Crystal	Space group	System	Theory	Remark	Result	experimental value
AlRu₄Ti₃	-	film, in (100) orientation,, roughly 9 Å in thickness, corresponding to a {110} face of the cubic parent	PBEsol	-	lattice constant a 4.281 Å; lattice constant b 12.12 Å; mean distance to the nearest neighbour 2.538 Å; height between the outermost atoms 6.436 Å	-
Rh₄BaO₈	R-3m, no. 166	S_O (site 1 of 2), substitution level 1/16	r²SCAN	-	lattice constant a 6.156 Å; lattice constant c 18.24 Å; mean distance from the doped site to its 3 nearest neighbours 2.311 Å; change in volume per atom 0.521 %	-
In5Ga3TeSe7	P3m1	Hg substituting for In (site 5 of 5), 1 in 15	r2SCAN+D3(BJ)	-	lattice constant a 3.944 Å; lattice constant c 33.46 Å; mean distance from the doped site to its 4 nearest neighbours 2.687 Å; change in volume per atom -0.804 %	-
AuSbS₂	P-1, no. 2	Cd_Sb, substitution level 1/8	PBEsol	-	lattice constant a 4.072 Å; lattice constant b 9.397 Å; lattice constant c 10.94 Å; mean distance from the doped site to its 3 nearest neighbours 2.573 Å; change in volume per atom -0.377 %	-
KB3H8	P21/m	Al substituting for B (4-fold site), 1 in 12	HSE06	-	lattice constant a 5.285 Å; lattice constant b 8.026 Å; lattice constant c 6.192 Å; mean distance from the doped site to its 2 nearest neighbours 1.589 Å; change in volume per atom 6.344 %	-
AgAu₄Pd₄	I4/mmm, no. 139	-	r²SCAN	-	lattice constant a 8.497 Å; lattice constant c 4.057 Å; density 14.98 g/cm³; mean distance to the nearest neighbour 2.803 Å; shortest distance between two atoms 2.771 Å	-
HP2-SiS2	P21/c	Cu substituting for Si (site 2 of 3), 1 in 12	r²SCAN	-	lattice constant a 7.398 Å; lattice constant b 7.589 Å; lattice constant c 14.94 Å; mean distance from the doped site to its 4 nearest neighbours 2.232 Å; change in volume per atom -0.041 %	-
V₂Ti₄C₃N₃	P4mm, no. 99	Fe_V (next to 4 C and 2 N), substitution level 1/8	PBEsol	-	lattice constant a 2.951 Å; lattice constant c 12.69 Å; mean distance from the doped site to its 6 nearest neighbours 2.101 Å; change in volume per atom -0.091 %	-
Zn₆SSe₂Te₃	Cm, no. 8	-	HSE06	-	lattice constant a 21.62 Å; lattice constant b 4.163 Å; lattice constant c 7.205 Å	-
Ge₃Si₇C₂	Cm, no. 8	N_C (next to 2 Ge and 2 Si), substitution level 1/6	r²SCAN	-	lattice constant a 12.03 Å; lattice constant b 3.667 Å; lattice constant c 10.24 Å; mean distance from the doped site to its 4 nearest neighbours 2.050 Å; change in volume per atom 0.130 %	-
Hf₂PbBaO₆	Amm2, no. 38	Nb_Hf, substitution level 1/6	r²SCAN	-	lattice constant a 8.287 Å; lattice constant b 5.848 Å; lattice constant c 5.915 Å; mean distance from the doped site to its 6 nearest neighbours 2.046 Å; change in volume per atom -0.876 %	-
YPdAs	P4/nmm	-	r²SCAN	-	lattice constant a 4.125 Å; lattice constant c 6.950 Å	-
AuNi₂Sc	P4/mmm, no. 123	-	r²SCAN	-	lattice constant a 3.922 Å; lattice constant c 3.662 Å	-
InCrO2	R-3m	Co substituting for Cr, 1 in 7	r²SCAN	doubtful: the run may have ended in a false, metastable or unconverged electronic or spin state	lattice constant a 3.004 Å; lattice constant c 19.45 Å; mean distance from the doped site to its 6 nearest neighbours 2.033 Å; change in volume per atom 0.042 %	-
Al₈C₃N₄	R-3m, no. 166	As_Al (next to 1 N), substitution level 1/24	r²SCAN	-	lattice constant a 3.227 Å; lattice constant c 55.79 Å; mean distance from the doped site to its nearest neighbour 1.888 Å; change in volume per atom 1.391 %	-
LaYGaAl	F-43m	Ge substituting for Al, 1 in 16	r²SCAN	-	lattice constant a 7.384 Å; mean distance from the doped site to its 8 nearest neighbours 3.150 Å; change in volume per atom -0.122 %	-
BiSc₂NaO₆	R3, no. 146	Cd_Na, substitution level 1/4	r²SCAN	-	lattice constant a 5.502 Å; lattice constant c 14.65 Å; mean distance from the doped site to its 6 nearest neighbours 2.357 Å; change in volume per atom 0.510 %	-
Li₄SSe	P4/mmm, no. 123	-	r²SCAN	-	lattice constant a 4.115 Å; lattice constant c 5.842 Å	-
BeNa₂GeAs₂	P3m1, no. 156	-	r²SCAN	-	lattice constant a 3.791 Å; lattice constant c 10.26 Å	-
Ag₂Rb₂SeTe	P-6m2, no. 187	Pb_Ag (next to 3 Te), substitution level 1/8	r²SCAN	-	lattice constant a 4.744 Å; lattice constant c 10.34 Å; mean distance from the doped site to its 3 nearest neighbours 3.005 Å; change in volume per atom 4.466 %	-
Ca2MnWO6	P21/c	-	r²SCAN	not the ground state	lattice constant a 5.434 Å; lattice constant b 5.656 Å; lattice constant c 9.463 Å	a = 5.456 Å (295 K, X-ray powder diffraction, on the paper's own axes)
Hf3SiC	Cmcm	-	r²SCAN	-	lattice constant a 3.427 Å; lattice constant b 11.05 Å; lattice constant c 8.671 Å	-
LiH₃O₂	C2/m, no. 12	-	HSE06+D3	-	lattice constant a 7.269 Å; lattice constant b 8.192 Å; lattice constant c 3.114 Å	a = 7.37, b = 8.26, c = 3.19 Å (diffraction, on the paper's own axes)
In₂ScYN₄	C2/m, no. 12	-	r²SCAN	-	lattice constant a 21.50 Å; lattice constant b 3.327 Å; lattice constant c 5.768 Å; β of the conventional cell 95.15 °	-